First-principles data

At the Boltzmann equation in r2SCAN, with V's mass set to 181 level, sulvanite-type Cu₃VTe₄ (temperature: 300, mass of: V, mass: 181.0) shows a mean lattice thermal conductivity at 300 K by the Boltzmann equation in r2SCAN, with one element's mass changed of 5.82 W/(m K), a lattice thermal conductivity in its best direction at 300 K by the Boltzmann equation in r2SCAN, with one element's mass changed of 5.82 W/(m K), a lattice thermal conductivity in its worst direction at 300 K by the Boltzmann equation in r2SCAN, with one element's mass changed of 5.82 W/(m K), a ratio of the best direction's lattice thermal conductivity to the worst's at 300 K by the Boltzmann equation in r2SCAN, with one element's mass changed of 1.00, a mean lattice thermal conductivity with one isotope of each element at 300 K by the Boltzmann equation in r2SCAN, with one element's mass changed of 5.89 W/(m K) and a mean width of the phonons, as a share of their frequency, at 300 K by the Boltzmann equation in r2SCAN, with one element's mass changed of 1.10 %. At the r2SCAN+U level, Cr₄O₅S [P321, no. 150] shows a largest atomic moment of 2.48 μB, a magnetisation of 0.00 T and a lead of parallel spins over the best other order of -57 meV per magnetic atom. At the Boltzmann equation in r2SCAN, with Ag's mass set to 63.5 level, AgAs₂ [P2₁/c, no. 14] (temperature: 300, mass of: Ag, mass: 63.5) shows a share of the lattice thermal conductivity that is tunnelling between modes at 300 K by the Boltzmann equation in r2SCAN, with one element's mass changed of 14.40 %, a share of the heat-carrying phonons' scattering that is by four-phonon collisions at 300 K by the Boltzmann equation in r2SCAN, with one element's mass changed of 13.8 %, a free path beyond which half of the heat is carried at 300 K by the Boltzmann equation in r2SCAN, with one element's mass changed of 36.0 nm, a lattice thermal conductivity along a at 300 K by the Boltzmann equation in r2SCAN, with one element's mass changed of 1.25 W/(m K), a lattice thermal conductivity along b at 300 K by the Boltzmann equation in r2SCAN, with one element's mass changed of 1.12 W/(m K) and a lattice thermal conductivity along c at 300 K by the Boltzmann equation in r2SCAN, with one element's mass changed of 1.48 W/(m K). At the r2SCAN level, Ba₁₅SrBi₈Al₈O₄₈ [R3m, no. 160] shows a volume of 13.8 Å³/atom. At the r2SCAN+U level, Zn₂FeF₆ [C2/m, no. 12] shows a calculated least direct gap of 2.46 eV. At the r2SCAN level, Na10CaPdSc6O16 [C2/m] shows a volume of 12.3 Å³/atom. According to r2SCAN, the (331) TiWRe₂ surface [Fm3̄m, no. 225] has a work function of 4.42 eV. At the r2SCAN level, CrVO4-type VPO4 [Cmcm] shows a shear modulus of 70 GPa and a Young's modulus of 175 GPa. According to r2SCAN+U, Sr₂NbVO₆ [I4/m, no. 87] has a net moment of 0.00 μB/atom. At the r2SCAN level, Ga₃Al₇Se₁₅ [Cc, no. 9] shows a bulk modulus of 35 GPa. According to r2SCAN, Tc₉Ni [P2₁/m, no. 11] has a net moment of 0.00 μB/atom. At the HSE06 level, PbCu₂O₂ [C2/c, no. 15] (temperature: 300) shows a lattice thermal conductivity in its best direction at 300 K by the Boltzmann equation in HSE06 of 4.38 W/(m K), a mean lattice thermal conductivity with one isotope of each element at 300 K by the Boltzmann equation in HSE06 of 3.48 W/(m K), a share of the heat-carrying phonons' scattering that is by four-phonon collisions at 300 K by the Boltzmann equation in HSE06 of 13.4 %, a free path beyond which half of the heat is carried at 300 K by the Boltzmann equation in HSE06 of 28.0 nm, a lattice thermal conductivity along a at 300 K by the Boltzmann equation in HSE06 of 4.02 W/(m K) and a lattice thermal conductivity along b at 300 K by the Boltzmann equation in HSE06 of 3.20 W/(m K). At the Boltzmann equation in r2SCAN level, CuVF₆ [P1̄, no. 2] shows a share of the lattice thermal conductivity that is tunnelling between modes at 300 K by the Boltzmann equation in r2SCAN of 9.24 % and a mean width of the phonons, as a share of their frequency, at 300 K by the Boltzmann equation in r2SCAN of 3.41 %. At the r2SCAN level, La₃Ag [P4/mmm, no. 123] shows a density of 6.75 g/cm³, an energy above competing phases of 20 meV/atom, a cohesive energy of 3.78 eV/atom and a states at Fermi level of 1.34 per eV per atom. According to r2SCAN, Sc₂ZrNb₂Sn₂H₈ [P4/mmm, no. 123] has a net moment of 0.00 μB/atom. According to HSE06, SiSeS [I2₁2₁2₁, no. 24] has a calculated least direct gap of 3.53 eV. According to r2SCAN+U, CCTO (CaCu₃Ti₄O₁₂) has a bulk modulus of 227 GPa. Experimentally, it has a bulk modulus of 212 GPa (powder, energy-dispersive X-ray diffraction to 46 GPa at room temperature). According to r2SCAN, TiWN₂ [P4/mmm, no. 123] has an energy of formation of -0.90 eV/atom. At the r2SCAN level, NdAc3Be4O10 [P1] shows an energy of formation of -3.32 eV/atom. According to r2SCAN+rVV10, (B₃P₄H₁₆)(BF₄) [P1, no. 1] has a density of 1.45 g/cm³, an energy above competing phases of 0 meV/atom and a cohesive energy of 3.57 eV/atom. According to r2SCAN, MgInGa₂ [P4/mmm, no. 123] has a volume of 20.1 Å³/atom. According to r2SCAN, MgInAlSnSb₄ [I4̄, no. 82] has a net moment of 0.00 μB/atom. According to r2SCAN+U, CuPd₃O₄ [P2/m, no. 10] has a volume of 11.8 Å³/atom. According to r2SCAN+rVV10, Ba₃LaZr₂Ti₂N₈ [Cm, no. 8] has a least plasma energy over polarisations of 1.93 eV, a ratio of the second-greatest to the greatest of the three principal plasma energies of 0.99, a share of sunlight that a flat surface absorbs of 76 %, a transmittance of daylight through a film 10 nm thick of 76 %, a plasmonic quality −ε1/ε2 at 1550 nm of 0.98 and a reflectance at 1550 nm of 48 %.